Calculated properties

[LDA] ordered MgGeP₁.₅As₀.₅ (C2): mean atomic volume = 22.4 Å^3/atom
[PBEsol] FeNi₅ (Cmmm), in the FePd₅ lattice: mean distance to the closest neighbouring atom = 2.667 Å, ⟨d⟩ from the Ni site to its 12 NNs = 2.721 Å
[HSE06] TaAl₅ (R32): average DOS within approximately ±0.2 eV of the Fermi level = 0.162 states/eV per atom
[CHGNet 0.3.0 (machine-learned potential)] WMo3VC5 (Amm2), +2% uniaxial strain along [001], other dimensions held: strain energy = 4.895 meV atom⁻¹, uniaxial normal stress (compression negative) = 7.700 GPa
[r²SCAN+D3(BJ)-ATM] C₂₀H₁₂As₄S₄ (C2/c): E_f = 0.05 eV atom⁻¹
[MS-PBEl] Sr₂NiTaO₆ (Fm-3m), ferromagnetically ordered: mean atomic volume = 12.3 Å^3/atom
[MGGAC] AgBi₃O₆ (P2/m), in the CuBi₃O₆ lattice (remark: doubtful): mh* (harmonic average over directions) = 2.043 mₑ
[MACE-MPA-0 (machine-learned potential)] ordered Hf₀.₅Zr₀.₂₅Ti₀.₂₅O₂ (C2/m), +0.5% biaxial strain parallel to (001): strain energy = 0.557 meV atom⁻¹, mean in-plane stress σ∥ (positive = tensile) = 1.426 GPa
[SevenNet-l3i5 (machine-learned potential)] ordered Hf₀.₅Ti₀.₅NiSi (Amm2), +3% biaxial strain parallel to (001) (remark: doubtful: it relaxed to a cell whose proportions differ from the given one's by over 8%): mean atomic volume = 14.7 Å^3/atom
[r²SCAN] CuCr₂SnO₆ (R3): magnetic moment = 0.50 μ_B/atom
[r²SCANh] ZnSb₂SeSCl₂ (Cm): theoretical band-gap energy = 1.87 eV
[HSE06+D3] C₁₀H₁₀Br₂O₂ (Cc): mean atomic volume = 11.3 Å^3/atom; vs experiment: volume 11.84 Å³/atom (295 K, diffraction)
[B1WC] AgInTe2 (Pca21): theoretical band-gap energy = 0.53 eV; vs experiment: AgInTe2 (I-42d): band gap 1.0 eV (bulk)
[GLLB-SC] NaAg₃HfTe₄ (P-43m), +1.6% [001] uniaxial strain: effective mass of electrons = 0.35 mₑ
[PET-OMat-S (machine-learned potential)] OsTeSe (P2/m): lowest ω_opt(Γ) (< 0 if imaginary) = 93.93 cm^-1
[PBEsol] RbPrSe₂ (R-3m), +1.6% biaxial strain parallel to (10-10): mean atomic volume = 32.3 Å^3/atom; vs experiment: unstrained RbPrSe2 (R-3m): volume 32.34 Å³/atom (153 K, diffraction)
[LDA] ordered BiOCl₀.₅Br₀.₅, freestanding sheet, under an in-plane biaxial strain of -1%: strain energy = 2.125 meV atom⁻¹, average in-plane stress (tensile positive) = -1.404 N/m
[PBEsol] L12 TaCo₃ (Pm-3m), -3% [111] uniaxial strain: average DOS within approximately ±0.2 eV of the Fermi level = 0.978 states/eV per atom, ⟨vF⟩ = 2.568 10⁵ m/s, strain energy = 15.77 meV atom⁻¹, uniaxial normal stress (compression negative) = -14.65 GPa
[HSE06+D3(BJ)] W₅Se₂ (I4/mmm): mean atomic volume = 16.4 Å^3/atom
[HSE06] lanthanum zirconate (C2/m), -3% biaxial strain parallel to (001): mean atomic volume = 17.8 Å^3/atom; vs experiment: unstrained La2Zr2O7 (Fd-3m): volume 14.26 Å³/atom (diffraction)
[HSE06+D3] ordered Ti₀.₂₅Zr₀.₇₅SSe (P3m1): theoretical minimum direct band gap = 1.033 eV
[PBEsol] LaMnIn₅ (P4/mmm), ε_biax = +1% in the (100) plane, all other strains zero: average DOS within approximately ±0.2 eV of the Fermi level = 0.630 states/eV per atom, spin polarization P close to the Fermi level = -28.15 %, largest on-site spin moment = 2.905 μB, strain energy = 1.615 meV atom⁻¹, mean in-plane stress σ∥ (positive = tensile) = 1.471 GPa
[PBEsol] ordered CdS₀.₂₅Se₀.₅Te₀.₂₅ (Pmm2), under 2 GPa: mean atomic volume = 27.7 Å^3/atom
[PBEsol] La₂Ru₄GeSb₃ (P-4m2) (remark: without LO-TO splitting): top zone-centre optical mode = 254 cm^-1